wolframite NiWO<sub>4</sub>
functional: BLYP+U+SOC
remark: not the ground state
largest atomic spin magnetic moment: 1.753 μB
maximum magnitude of the site-projected orbital moment: 0.151 μB
experiment: ordered moment = 2.25 μB (single crystal, for Ni, single-crystal neutron diffraction)

Li<sub>2</sub>EuGeS<sub>4</sub> (space group I-42m), (100)-oriented surface, 6.5 Å film
functional: PBEsol
largest atomic spin magnetic moment: 6.815 μB

FeSeO<sub>4</sub> (space group Pmn2<sub>1</sub>), (100)-oriented surface, 11.9 Å film
functional: r2SCAN+rVV10
remark: not the ground state
largest atomic spin magnetic moment: 3.524 μB

CuV<sub>2</sub>F<sub>12</sub> (space group P-1)
functional: HSE06+D3(BJ)
largest atomic spin magnetic moment: 0.849 μB

Rb<sub>2</sub>NaMnH<sub>6</sub> (space group P-3m1), (11-20)-oriented surface, 11.9 Å film
functional: r²SCAN
remark: doubtful: two programs disagree under PBEsol
largest atomic spin magnetic moment: 1.717 μB

MnBiO<sub>4</sub> (space group I4<sub>1</sub>/amd)
functional: r²SCAN
largest atomic spin magnetic moment: 1.608 μB

NpO<sub>2</sub> (space group Fm-3m), (110)-oriented surface, 9.4 Å film
functional: PBEsol+U
largest atomic spin magnetic moment: 3.101 μB

RbMgCrF<sub>6</sub> (space group P312), (11-20)-oriented surface, 7.8 Å film
functional: r²SCAN
largest atomic spin magnetic moment: 2.552 μB